First-principles data

- Ba2FLuO3 (P4/nmm): SevenNet-l3i5+D3(BJ) (machine-learned potential) bulk modulus B 81 GPa
- CdHg4SeTe4 (R3m), (11-20) in-plane biaxial strain of +4.5%, no out-of-plane cell relaxation: SOGGA11 elastic strain energy 14.91 meV/atom, direction-averaged in-plane stress σip (positive for tension) 1.405 GPa
- AcBLi2Se4 (I-42m): PET-OMat-S+D3(BJ) (machine-learned potential) stiffness matrix element C44 26.11 GPa, maximum zone-centre vibrational frequency of the computational cell 578.7 cm⁻¹, VRH Poisson's ratio 0.297, vL (polycrystal) 4.161 km/s, transverse sound velocity vt of the polycrystalline aggregate 2.238 km/s, Debye temperature from elastic wave velocities 270.8 K
- cubic BAs (F-43m): HSE06 calculated bandgap energy 1.86 eV [lab value: band gap 1.82 eV (cubic (zinc blende), single crystal, 300 K, UV-visible absorption)]
- Cs2RbAsF6 (Fm-3m), +0.8% uniaxial strain along [110]: r2SCAN (remark: without LO-TO splitting) maximum zone-center phonon frequency (no LO-TO splitting) 479 cm⁻¹
- Hf2VW (Fm-3m): PBEsol Debye temperature from elastic wave velocities 235.4 K
- RuPtP (ruthenium platinum phosphide) (F-43m): MS0 cell volume per atom 14.2 Å³/atom
- Al3P2As (I-4m2), +2% biaxial strain in the (001) plane: vdW-DF-cx calculated minimum direct band gap 1.802 eV
- Cu4InSn (F-43m): PET-MAD-S 1.6 (machine-learned potential) vL (polycrystal) 3.889 km/s, transverse sound velocity vt of the polycrystalline aggregate 1.829 km/s, Debye temperature from elastic wave velocities 248.8 K
- BaAlGaSe4 (barium aluminum gallium selenide) (Ama2): PBEsol calculated minimum direct band gap 2.415 eV
- Br6INa (R-3): r2SCAN-L (remark: doubtful) effective mass of electrons 3.25 m_e
- Hf2PtSe3Te3 (Cm), -3% [010] uniaxial strain: r2SCAN+D3(BJ) (remark: without LO-TO splitting) maximum zone-center phonon frequency (no LO-TO splitting) 222 cm⁻¹
- AsIrTe (Pmn2_1): r2SCAN lattice parameter a 3.941 Å, lattice parameter b 5.067 Å, c-axis length 6.211 Å, density 10.57 g/cm³, average distance from each atom to its closest neighbor 2.532 Å [lab value: AsIrTe (pyrite-type derivative): density 11.19 g/cm³ (298 K, X-ray density)]
- Mo2Ge3 (molybdenum germanide) (I4/mmm): PET-OMat-S (machine-learned potential) bulk modulus B 161 GPa
- CsMgAgS2 (cesium magnesium silver sulfide) (Cmme): PBEsol static dielectric constant ε0 9.9
- MgIr2In (P4/mmm): rMS-RPBEl cell volume per atom 15.8 Å³/atom
- Cd3Hg3S2Se4 (P1): PBEsol VRH shear modulus G 15.15 GPa, Hill Young's modulus EH 41.59 GPa, maximum zone-centre vibrational frequency of the computational cell 269.6 cm⁻¹, alloy formation enthalpy from the Cc parent compounds Cd3SSe2 and Hg3SSe2 1.020 meV/atom, VRH Poisson's ratio 0.373, vL (polycrystal) 3.340 km/s
- La-Sc-Ni-Sn compound LaScNi2Sn2 (P-3m1), applied [11-20]–[0001] shear of +1.5%: r2SCAN N(E) within ~0.2 eV of EF 0.429 states/eV per atom, elastic strain energy 0.700 meV/atom, τ 0.716 GPa
- MgIrP (magnesium iridium phosphide) (P-6m2): TM N(E) within ~0.2 eV of EF 0.480 states/eV per atom
- ScAgGa (Imm2): WC (remark: doubtful: it includes the strain energy of another functional's geometry) ΔHf -0.50 eV per atom
- L12 yttrium trialuminide (Pm-3m): vdW-DF-cx N(E) within ~0.2 eV of EF 0.306 states/eV per atom, mean Fermi speed 8.089 10⁵ m/s, energy per atom referenced to the P63/mmc structure 1.45 meV/atom
- BaMg3S4 (barium magnesium sulfide) (P6_3/mmc): PBEsol stiffness matrix element C13 39.19 GPa, stiffness matrix element C33 134.4 GPa, stiffness matrix element C44 42.75 GPa, VRH Poisson's ratio 0.253, vL (polycrystal) 5.841 km/s, transverse sound velocity vt of the polycrystalline aggregate 3.360 km/s
- Mo-Cu compound Mo3Cu (Cmmm): r2SCAN N(E) within ~0.2 eV of EF 0.572 states/eV per atom, mean Fermi speed 6.224 10⁵ m/s, intraband plasma frequency ωp (isotropic average) 6.765 eV, (ρλ)_avg over directions 7.861 10⁻¹⁶ Ω m²
- Al2As2BP (P3m1): r2SCAN calculated minimum direct band gap 0.637 eV
- Ag2GeSe2Te (Imm2): GAM ΔHf -0.16 eV per atom
- Ba2STe (P4/mmm): SG4 cell volume per atom 37.1 Å³/atom
- BaCaAuSb (barium calcium gold antimonide) (F-43m): HSE06 calculated bandgap energy 0.82 eV
- NaCa2AlS4 (sodium calcium aluminum sulfide) (I-42m): HSE06 (remark: doubtful: it relaxed to a cell whose proportions differ from the given one's by over 8%) bulk modulus B 28 GPa
- Hf-Ti-V-Mn compound HfTi2V6Mn3 (Immm): LDA calculated bandgap energy 0.00 eV
- CdZn2Te3 (cadmium zinc telluride) (Cmc2_1): revM11 calculated bandgap energy 6.24 eV
- B2ClFSe2 (Amm2): RS-DDH calculated bandgap energy 4.17 eV
- Nb-Cr-Mo compound Nb2Cr3Mo (R-3m), biaxial ε∥ = -1%, (0001) plane: PET-OMat-S (machine-learned potential) lowest optical-branch frequency at the BZ center (negative for an imaginary mode) 150.7 cm⁻¹